{"compound": "tetragonal ordered Mg0.5Cd0.5Se", "space_group": "#123", "method": "HSEsol", "average volume per atom [Å3/atom]": 21}
{"compound": "monoclinic Ca2Cd3Se4Te", "space_group": "#8", "system": "+2.25% uniaxial strain parallel to [100]", "method": "r2SCAN", "average volume per atom [Å3/atom]": 26}
{"compound": "rhombohedral In4AlN2As3", "space_group": "#160", "method": "PBEsol", "average volume per atom [Å3/atom]": 21}
{"compound": "Sn3Si2Ge", "space_group": "Cm", "method": "r2SCAN", "average volume per atom [Å3/atom]": 28}
{"compound": "tetragonal Ba3In2Zn", "space_group": "#123", "method": "r2SCAN+D4", "average volume per atom [Å3/atom]": 37}
{"compound": "cubic Cr2Co", "space_group": "#227", "method": "PBEsol", "average volume per atom [Å3/atom]": 11}
{"compound": "monoclinic HgZn2CdSSe3", "space_group": "#8", "system": "(001) biaxial strain, ε = +0.75%", "method": "BEEF-vdW", "average volume per atom [Å3/atom]": 27}
{"compound": "rhombohedral LiCdP", "space_group": "#166", "method": "SCAN+rVV10", "average volume per atom [Å3/atom]": 19}
{"compound": "orthorhombic Sn2Ge5C", "space_group": "#35", "method": "SOGGA", "average volume per atom [Å3/atom]": 22}
{"compound": "tetragonal Ni3InAl2", "space_group": "#123", "method": "r2SCAN", "average volume per atom [Å3/atom]": 13}
{"compound": "trigonal ordered Cd0.75Hg0.25Te", "space_group": "#156", "method": "r2SCAN", "average volume per atom [Å3/atom]": 35}
{"compound": "tetragonal ordered Ga0.5Al0.5Bi", "space_group": "#122", "method": "r2SCAN", "average volume per atom [Å3/atom]": 32}
{"compound": "orthorhombic YSF (yttrium fluorosulfide)", "space_group": "#62", "method": "r2SCAN+D3(BJ)", "average volume per atom [Å3/atom]": 20, "experimental value": "YSF (P63/mmc): volume = 19.75 Å³/atom (diffraction)"}
{"compound": "fluorite-type AuIn2", "system": "+1.5% uniaxial strain parallel to [110]", "method": "HSE06", "average volume per atom [Å3/atom]": 24, "experimental value": "unstrained AuIn2 (Fm-3m): volume = 22.91 Å³/atom (diffraction)"}
{"compound": "trigonal ordered CdS0.625Te0.375", "space_group": "#156", "method": "PET-MAD-S 1.6 (machine-learned potential)", "average volume per atom [Å3/atom]": 29}
{"compound": "trigonal TiNb2CN2", "space_group": "#164", "method": "HSEsol", "average volume per atom [Å3/atom]": 10}
{"compound": "Cd4Zn2Se5Te", "space_group": "P3m1", "system": "at 2 GPa", "method": "r2SCAN", "average volume per atom [Å3/atom]": 27}
{"compound": "Sr4ZnIn", "space_group": "P4/mmm", "system": "+2.4% uniaxial strain along [001]", "method": "HSE06", "average volume per atom [Å3/atom]": 41}
{"compound": "monoclinic In2C3N6", "space_group": "#12", "system": "-3% uniaxial strain parallel to [100]", "method": "PBEsol", "average volume per atom [Å3/atom]": 11}
{"compound": "tetragonal La2Rh4NiPdB2", "space_group": "#139", "system": "+1.5% uniaxial strain parallel to [001]", "method": "r2SCAN+rVV10+SOC", "average volume per atom [Å3/atom]": 15}
{"compound": "rhombohedral Sc2SiSe", "space_group": "#166", "method": "LDA", "average volume per atom [Å3/atom]": 19}
{"compound": "orthorhombic LiAgInCl3", "space_group": "#44", "method": "PBEsol", "average volume per atom [Å3/atom]": 23}
{"compound": "tetragonal MgZrRuCu", "space_group": "#99", "method": "TM", "average volume per atom [Å3/atom]": 16}
{"compound": "orthorhombic Zn2HfO4", "space_group": "#65", "method": "r2SCAN", "average volume per atom [Å3/atom]": 12}
{"compound": "orthorhombic TiNb2C2", "space_group": "#71", "method": "SOGGA", "average volume per atom [Å3/atom]": 13}
{"compound": "orthorhombic Nb8Tl", "space_group": "#69", "method": "GFN1-xTB (tight binding)", "remark": "doubtful: it relaxed to a cell whose proportions differ from the given one's by over 8%", "average volume per atom [Å3/atom]": 23}
{"compound": "tetragonal LaAu4Ag2", "space_group": "#139", "method": "r2SCAN", "average volume per atom [Å3/atom]": 20}
{"compound": "triclinic Sc4Co", "space_group": "#2", "method": "PET-OMat-S (machine-learned potential)", "average volume per atom [Å3/atom]": 21}
{"compound": "CoPd", "space_group": "P4/mmm", "method": "PBEsol", "average volume per atom [Å3/atom]": 13}
{"compound": "MgZn4Se5", "space_group": "I-4m2", "method": "PBEsol", "average volume per atom [Å3/atom]": 23}
{"compound": "hexagonal Ta4Nb3", "space_group": "#191", "system": "(0001) biaxial strain, ε = -3.6%", "method": "AM05", "average volume per atom [Å3/atom]": 17}
{"compound": "Ag2Ru5", "space_group": "I4/mmm", "method": "PBEsol", "average volume per atom [Å3/atom]": 14}